First-principles data

Ba1 O3 Po1 (Pna2₁) was studied in hybrid DFT (HSE06), where its theoretical least direct gap equals 2.27 eV.

Within r²SCAN+rVV10, H1 O2 Sc1 (Pnma) is found to have a theoretical least direct gap of 4.98 eV.

Within hybrid DFT (HSE06), F6 Li2 Pb1 (P4₂/mnm) is found to have a theoretical least direct gap of 5.40 eV.

elpasolite Cs₂NaInF₆ was studied in hybrid DFT (HSE06), where its theoretical least direct gap equals 7.87 eV.

Within r²SCAN+rVV10, Sr2ZnN2 (I4/mmm) is found to have a theoretical least direct gap of 1.11 eV.

Li1 O1 Rb1 (Pnma) was studied in hybrid DFT (HSE06), where its theoretical least direct gap equals 3.91 eV.

Within hybrid DFT (HSE06), Bi1 Cl2 Li1 O1 (P4/nmm) is found to have a theoretical least direct gap of 3.73 eV.

F18 O19 Sc16 Sn4 (P1) was studied in HSE06+D3, where its theoretical least direct gap equals 2.67 eV, its density equals 4.53 g/cm³ and its energy above competing phases equals 38 meV/atom.

Within hybrid DFT (HSE06), Mg1 O2 Zn1 (R3̄m) is found to have a theoretical least direct gap of 4.86 eV. In the lab, Mg1 O2 Zn1 (alloy, P63mc) shows a band gap of 4.5 eV (film).

Al1 In1 Se4 Zn1 (I4̄) was studied in hybrid DFT (HSE06), where its theoretical least direct gap equals 2.55 eV.

Within HSE06+D3, NbS2Cl2 (C2/m) is found to have a theoretical least direct gap of 2.40 eV, a density of 3.67 g/cm³ and an energy above competing phases of -65 meV/atom. In experiments on it, the density is 3.45 g/cm³ (monoclinic, X-ray density).

Within hybrid DFT (HSE06), O3 Sr1 Ti1 (R3c) is found to have a theoretical least direct gap of 3.58 eV. When O3 Sr1 Ti1 (cubic perovskite, Pm-3m) is measured, the smallest direct gap is 3.75 eV (Γ-Γ).

Within hybrid DFT (HSE06), I1 Lu1 O1 (P4/nmm) is found to have a theoretical least direct gap of 4.57 eV.

cubic BaSnO3 (Pm-3m) was studied in DFT (r2SCAN), where its theoretical least direct gap equals 2.05 eV. As measured, it has a smallest direct gap of 3.57 eV (cubic perovskite, single crystal, 300 K, STEM-EELS).

Within hybrid DFT (HSE06), Al1 I3 Te1 Tl2 (P2₁/c) is found to have a theoretical least direct gap of 2.55 eV.

Br1 I1 Pb1 (P3̄m1) was studied in hybrid DFT (HSE06), where its theoretical least direct gap equals 3.15 eV.

Cl6 Sn1 Zn1 (P312) was studied in r²SCAN+rVV10, where its theoretical least direct gap equals 1.81 eV.

Al2 Ge1 Se4 (P1) was studied in hybrid DFT (HSE06), where its theoretical least direct gap equals 2.64 eV.

Within hybrid DFT (HSE06), Ga1 Li3 O3 (C222₁) is found to have a theoretical least direct gap of 5.42 eV.

Within hybrid DFT (HSE06), TlPbPO4 (Pnma) is found to have a theoretical least direct gap of 4.62 eV.

Cd2PCl2 (P21/c) was studied in DFT (r2SCAN), where its theoretical least direct gap equals 1.92 eV.

La2ZnPtO6 (R-3) was studied in hybrid DFT (HSE06), where its theoretical least direct gap equals 3.45 eV.

N2 Se1 Th2 (P3̄m1) was studied in hybrid DFT (HSE06), where its theoretical least direct gap equals 2.45 eV.

Within hybrid DFT (HSE06), KNbO2 (P63/mmc) is found to have a theoretical least direct gap of 2.27 eV.